Simulation summary

* Sn2GeSi5 [P1, #1]: AM05 alloy formation enthalpy from the Cm parent compounds Sn3Si5 and Ge3Si5 21.73 meV/atom
* Mg3Zn3S5Se [P3m1, #156], point defect V_Se[0], 48 atoms per supercell, pure elements as reference: PBEsol E_form 3.55 eV
* wurtzite GaAs [P63mc]: PBE+D3(BJ) (remark: doubtful: it includes the strain energy of another functional's geometry) E_f -0.31 eV/atom [expt.: GaAs (zincblende, F-43m): formation enthalpy = -74.1 kJ/mol, or -0.384 eV/atom (298.15 K)]
* SnSi7 [P-43m], P substituting for Si (next to 4 Si), 1 in 28: PET-OMAD-S (machine-learned potential) ΔE_sub 0.20 eV
* Sn5SiC6 [P31m, #157], point defect N_C (site 3 of 3), 1 in every 18 substituted: PBE calculated largest spacing between adjacent energy levels near the Fermi level 1.460 eV, calculated HOMO-LUMO energy gap ΔEHL 0.000 eV
* Bi3V3N8 [Pm, #6], neutral interstitial vanadium, 28 atoms per supercell, pure elements as reference: LDA (remark: doubtful: it includes the strain energy of another functional's geometry) E_form -3.00 eV
* MoSeTe [P63mc], sheet, 2 layers: rev-vdW-DF2 mean nearest-neighbor separation 2.611 Å, thickness t measured between outermost atomic centres 10.31 Å, mean interlayer distance 6.816 Å
* gallium monoselenide (GaSe) [P-6m2, #187]: PBE+D3(BJ) V/N 24.5 Å³ per atom [expt.: volume = 24.14 Å³/atom (diffraction)]
* ZrSSe [Imma, #74], point defect Te_Se, 1 in every 8 substituted: PBE ΔE_sub 0.79 eV
* Ge7Si [R3, #146], point defect In_Si, 1 in every 4 substituted: PBE (remark: doubtful: it includes the strain energy of another functional's geometry) ΔE_sub -0.06 eV
* WTiS2Se2 [Cm, #8], sheet, 2-layer-thick film: PBE+D3(BJ) work function 5.75 eV
* monoclinic InGaO3 [C2/m]: r²SCANh calculated band gap 3.22 eV [expt.: band gap = 3.3 eV (β-Ga2O3 type, approximate)]
* GeSiO4 [P-421m, #113], point defect Sb_Ge, 1 in every 4 substituted: WC (remark: doubtful: it includes the strain energy of another functional's geometry) ΔE_sub 3.36 eV
* GeSi2 [P3m1, #156], (11-20) surface, H-terminated 7.8 Å slab: PBEsol centre-to-centre vertical distance between the film's highest and lowest atoms other than hydrogen 5.858 Å, minimum interatomic distance excluding H atoms 2.342 Å
* Ga2AsCl [Pmn21, #31], (100) surface, thickness t = 8.0 Å: PBEsol electron affinity χ 4.08 eV
* B1 lithium chloride, point defect Mg_Li, 1 in every 27 substituted: PBEsol calculated largest spacing between adjacent energy levels near the Fermi level 5.093 eV, calculated HOMO-LUMO energy gap ΔEHL 0.244 eV [expt.: undoped LiCl (NaCl structure, Fm-3m): band gap = 9.4 eV]
* Ag2BrI [R3m, #160], (11-20) surface, thickness t = 6.7 Å: PET-MAD-S 1.6+D3(BJ) (machine-learned potential) surface energy 0.18 J m-2
* CoAuC2Se2 [Pc, #7]: PBE bulk elastic modulus 111 GPa
* bromellite (beryllium monoxide), (10-10) surface, thickness t = 9.3 Å: HSE06@PBE calculated lowest direct bandgap 7.367 eV [expt.: bulk BeO (wurtzite, P63mc): band gap = 10.6 eV]
* SrCaC2O6 [Pmc21, #26], point defect V_Ca[0], 40 atoms per supercell, pure elements as reference: MACE-MPA-0 (machine-learned potential) E_form 8.30 eV
* SnSi5C6 [P31m, #157]: PBE hole effective mass mh* harmonically averaged over directions 0.648 m_e, GH 159.7 GPa, VRH-averaged elastic modulus E 377.0 GPa, elastic modulus C11 434.6 GPa, elastic modulus C12 99.25 GPa
* Hf2Se3Te [P3m1, #156], point defect H_i[0], 24-atom simulation cell: PBE+D3(BJ) (remark: doubtful) density of states within about 0.4 eV of the Fermi energy 0.187 states/eV per atom
* CdPb [R-3m, #166]: PBEsol a 3.381 Å, c 15.87 Å, theoretical density 10.14 g/cm³, mean nearest-neighbor separation 3.287 Å, minimum interatomic distance 3.287 Å
* Y2InN3 [Immm, #71], point defect V_In[0], 30 atoms per supercell, pure elements as reference: LDA (remark: doubtful: it includes the strain energy of another functional's geometry) E_form 5.16 eV